{"compound": "HfVF₆", "space_group": "Fm-3m, no. 225", "method": "PET-OMat corrected by r²SCAN, by classical dynamics", "linear expansion coefficient αL averaged over 300–800 K [ppm/°C]": -3.8}
{"compound": "Ag3SbS4", "space_group": "I-42m", "method": "HSE06", "magnetization M [μB/atom]": 0.0}
{"compound": "Pt7InSi2", "space_group": "I4/mmm", "method": "r2SCAN", "volume [Å³ per atom]": 16}
{"compound": "SrAg2S2", "space_group": "P-3m1", "method": "r2SCAN", "modulus of rigidity (G) [GPa]": 25, "E [GPa]": 67}
{"compound": "LiVSi₂O₆", "space_group": "C2/c, no. 15", "method": "r²SCAN+U+rVV10", "ΔEf [eV per atom]": -2.9}
{"compound": "ZnBe₂Te₃", "space_group": "Cc, no. 9", "method": "AMSET (on r²SCAN's bands)", "electron mobility in the cell [cm²/Vs]": 168.0, "hole drift mobility in the PV cell [cm²/Vs]": 145.9}
{"compound": "V₄SiSe₄S₄", "space_group": "F-43m, no. 216", "method": "r2SCAN", "calculated band-gap energy [eV]": 0.3}
{"compound": "CdZnGe₂As₄", "space_group": "I-4, no. 82", "method": "HSE06", "E [GPa]": 94, "modulus of rigidity (G) [GPa]": 37, "bulk modulus [GPa]": 65, "A^U": 0.55}
{"compound": "Li5PS", "space_group": "P4/mmm", "method": "r2SCAN", "ΔEf [eV per atom]": -1.1}
{"compound": "NiPtSn₂", "space_group": "P-3m1, no. 164", "method": "PBEsol+DMFT at 600 K with a fixed double counting, paramagnetic", "energy gap from paramagnetic DMFT [eV]": 0.0, "DMFT quasiparticle mass enhancement m*/mb": 1.11, "Sommerfeld parameter γ per f.u. in dynamical mean-field theory (DMFT) [mJ/(mol K²)]": 4.5, "largest instantaneous local magnetic moment along one axis from DMFT [μB]": 0.97, "largest long-lived local moment along one axis in paramagnetic DMFT [μB]": 0.05}
{"compound": "chalcopyrite cadmium germanium arsenide", "method": "HSE06", "calculated band-gap energy [eV]": 0.4, "experimental value": "band gap 0.54 eV (chalcopyrite)"}
{"compound": "SrB2O4", "space_group": "Pbcn", "method": "the RPA on the volume (on r²SCAN's orbitals)", "equilibrium volume V0 within the random phase approximation (RPA) [Å³ per atom]": 12.16, "experimental value": "volume 12.26 Å³/atom (293 K, diffraction)"}